Simulation summary

Crystal	Symmetry	Case	Theory	Remark	Maximum zone-center phonon frequency (no LO-TO splitting) [cm⁻¹]	experimental value
Cl	P2_1/c, monoclinic	-	rVV10	without LO-TO splitting	421	Cl (Cmce): highest zone-centre phonon = 539 cm⁻¹ (Raman spectroscopy)
FeNi2Se4	C2/m, monoclinic	-	SevenNet-0 (machine-learned potential)	without LO-TO splitting	202	-
hexagonal HgO	-	(11-20) biaxial strain, ε = +1.5%	rVV10	without LO-TO splitting	518	-
Cs2TlCl3	Immm, orthorhombic	(001) biaxial strain, ε = -1.5%	r²SCAN	without LO-TO splitting	138	-
Ge5Si2C	P3m1, trigonal	uniaxially strained by +1.5% along [11-20]	SevenNet-0 (machine-learned potential)	without LO-TO splitting	675	-
ordered Cd0.25Zn0.75S0.25Se0.75	Cm, monoclinic	-	r²SCAN	without LO-TO splitting	295	-
delta-Pd2Al3	P-3m1	-	SG4	without LO-TO splitting	342	-
InGeTe	R-3m, rhombohedral	-	r2SCAN+rVV10	without LO-TO splitting	256	-
YCoSi	P4/nmm, tetragonal	-	SevenNet-l3i5 (machine-learned potential)	without LO-TO splitting	357	-
cubic TiC	-	+1.5% uniaxial deformation along [001], cell otherwise fixed	GGA-PBEsol	without LO-TO splitting	537	-
InGa3NP2As	Pmm2, orthorhombic	(001) biaxial strain, ε = +1.5%	r²SCAN	without LO-TO splitting	550	-
Zr4LiZn3	P4/mmm, tetragonal	-	GGA-PBEsol	without LO-TO splitting	410	-
CaSc2Te3	P-3m1, trigonal	-	SevenNet-l3i5 (machine-learned potential)	without LO-TO splitting	188	-
MnNi7	Fm-3m, cubic	(001) biaxial strain, ε_∥ = -2.25%, ε_⊥ = 0	HSE	doubtful: the cells may be in different spin or electronic states, so their differences needn't come from the stated change; without LO-TO splitting	345	-
Rb2BaCd2O4	C2/m	-	HSE	without LO-TO splitting	480	-
Ca2CuZn3	R-3m, rhombohedral	-	PET-MAD-S 1.6 (machine-learned potential)	without LO-TO splitting	216	-
Al4NP2As	Pm, monoclinic	cell parameters taken from Ga4NP2As	PET-MAD-S 1.6 (machine-learned potential)	without LO-TO splitting	606	-
Ruddlesden-Popper Ba2SnO4	I4/mmm	+1.5% shear strain between [001] and [100]	HSE	without LO-TO splitting	607	-
spinel Mg2GeO4	-	at p = 6 GPa	rigid-ion Morse (force field)	without LO-TO splitting	913	Mg2GeO4 (Fd-3m) at ambient pressure: highest zone-centre phonon = 777 cm⁻¹ (powder, Raman)
ordered Cd0.6Mg0.4S0.2Te0.8	R3m, rhombohedral	-	SevenNet-l3i5 (machine-learned potential)	without LO-TO splitting	322	-
Ba2N2I	C2/c, monoclinic	cell parameters taken from Ba2N2Br	PET-OMat-S (machine-learned potential)	without LO-TO splitting	1283	-
Mg2Zn3S5	R3m	-	r²SCAN	without LO-TO splitting	399	-
HfPdAgAl	F-43m	-	GGA-PBEsol	without LO-TO splitting	229	-
RbPCl3F	P1, triclinic	-	GGA-PBEsol	without LO-TO splitting	765	-
BaNb2O6	C2/m	-2.4% uniaxial strain along [001]	HISS+SOC	without LO-TO splitting	908	-
MgZn5O6	P-3m1	-	GGA-PBEsol	without LO-TO splitting	592	-
tetragonal perovskite SrHfO3	-	(110) biaxial strain, ε = -1.5%	GGA-PBEsol	without LO-TO splitting	852	-
CdHg5S4Te2	P3m1, trigonal	uniaxially strained by +3% along [11-20]	r²SCAN	without LO-TO splitting	272	-
ordered LaAl0.75Ga0.25O3	P-1, triclinic	-	r²SCAN	without LO-TO splitting	758	-
TlBiS2	R3m, rhombohedral	-	HISS	without LO-TO splitting	259	-
Hf3NbC2N2	P4/mmm, tetragonal	-	PET-OMat-S (machine-learned potential)	without LO-TO splitting	586	-
PdNi2InSb	P3m1	-	r²SCAN	without LO-TO splitting	270	-